{"compound": "MoVO5", "space_group": "P4/n", "method": "r2SCAN+U+rVV10", "heat of formation [eV atom⁻¹]": -2.15}
{"compound": "Tc2USb", "space_group": "Fm-3m", "method": "GGA-PBE", "heat of formation [eV atom⁻¹]": -0.04}
{"compound": "iota-phase Ce7O12", "method": "r²SCAN", "heat of formation [eV atom⁻¹]": -3.75}
{"compound": "LuCsPoTe", "space_group": "I2_12_12_1", "method": "HSEsol", "heat of formation [eV atom⁻¹]": -1.19}
{"compound": "InY2", "space_group": "P6_3/mmc", "method": "GGA-PBE", "heat of formation [eV atom⁻¹]": -0.40}
{"compound": "HB3O5", "space_group": "P2_1", "method": "r²SCAN", "heat of formation [eV atom⁻¹]": -2.21}
{"compound": "TlMn3AlO8", "space_group": "R-3m", "method": "r2SCAN+rVV10", "heat of formation [eV atom⁻¹]": -2.14}
{"compound": "CoNiAc2O6", "space_group": "C2/m", "method": "r2SCAN+U", "heat of formation [eV atom⁻¹]": -2.53}
{"compound": "MoAlCl6", "space_group": "C2/m", "method": "r2SCAN+rVV10", "heat of formation [eV atom⁻¹]": -1.56}
{"compound": "BiTeI", "space_group": "P3m1", "method": "rev-vdW-DF2", "heat of formation [eV atom⁻¹]": -0.35, "measured": "formation enthalpy = -82.58 kJ/mol (298 K, EMF data of Aliev and Babanly 2008)"}
{"compound": "BC", "space_group": "C2/m", "method": "HSE", "heat of formation [eV atom⁻¹]": 0.18}
{"compound": "InMgLa6C2", "space_group": "Fm-3m", "method": "r2SCAN+rVV10", "heat of formation [eV atom⁻¹]": -0.28}
{"compound": "FeI3", "space_group": "R-3", "method": "r2SCAN+rVV10", "heat of formation [eV atom⁻¹]": -0.29}
{"compound": "Cs3SeO4F", "space_group": "P-43m", "method": "r2SCAN+rVV10", "heat of formation [eV atom⁻¹]": -1.87}
{"compound": "Rb2TlPdCl5", "space_group": "Cmcm", "method": "r²SCAN", "heat of formation [eV atom⁻¹]": -1.47}
{"compound": "TaCeO4", "space_group": "P2/c", "method": "GGA-PBE", "heat of formation [eV atom⁻¹]": -3.16}
{"compound": "Ni3Zr2Si", "space_group": "P6_3/mmc", "method": "r2SCAN+rVV10", "heat of formation [eV atom⁻¹]": -0.65}
{"compound": "Re2Ba5N8", "space_group": "P-4", "method": "GGA-PBE", "heat of formation [eV atom⁻¹]": -0.69}
{"compound": "BiBaLi", "space_group": "P6_3/mmc", "method": "r²SCAN", "heat of formation [eV atom⁻¹]": -1.03}
{"compound": "SnHfBa2O6", "space_group": "R-3m", "method": "r²SCAN", "heat of formation [eV atom⁻¹]": -3.07}
{"compound": "TaNa3S4", "space_group": "Cmc2_1", "method": "GGA-PBE", "heat of formation [eV atom⁻¹]": -1.14}
{"compound": "In2Eu", "space_group": "P-3m1", "method": "GGA-PBE", "heat of formation [eV atom⁻¹]": -0.48}
{"compound": "Al15Nb3Ti2", "space_group": "Immm", "method": "r²SCAN", "heat of formation [eV atom⁻¹]": -0.46}
{"compound": "Mg4SrS5", "space_group": "R-3m", "method": "r²SCAN", "heat of formation [eV atom⁻¹]": -1.78}